crystal  space group  case  method  remark  result  measured
NaTl₃Cu₄Te₂O₁₂  #12  Ag at the Cu position (Ag_Cu), 1/8 substitution  PBE0  not the ground state  theoretical widest gap near the Fermi level 2.643 eV; theoretical gap between filled and empty levels 2.643 eV; largest spin moment on one atom 0.743 μB  -
HfSnSSe3  -  sheet  DFT (PBEsol)  -  theoretical widest gap near the Fermi level 0.571 eV; theoretical gap between filled and empty levels 0.571 eV  -
BaRhIrSn2  P4/nmm  (100) surface, 6.9 Å film  DFT (r2SCAN)  -  surface energy 0.90 J/m2  -
(11-20)-oriented Zn₂STe surface  #160  slab thickness = 8.1 Å  HSE06@PBE  -  ionization energy 6.02 eV  -
Cs2SnCl6  P-3m1  -  hybrid DFT (HSE06)  -  theoretical smallest direct gap 4.162 eV  Cs2SnCl6 (cubic vacancy-ordered perovskite, Fm-3m): optical gap = 4.4 eV (powder, optical absorption)
Mg2HgZnSe4  I-42m  (100) surface, 14.8 Å film  hybrid DFT (HSE06)  -  ionization energy 6.11 eV  -
Ge₃Bi₂Te₆  #1  Sb at the Ge position (Sb_Ge) (site 3 of 3), 1/9 substitution  vdW-DF-cx  doubtful  density of states within about 0.4 eV of the Fermi level 0.411 states/eV per atom  -
Al₄P₂AsSb  #156  -  hybrid DFT (HSE06)  -  theoretical widest gap near the Fermi level 1.074 eV; theoretical gap between filled and empty levels 1.074 eV  -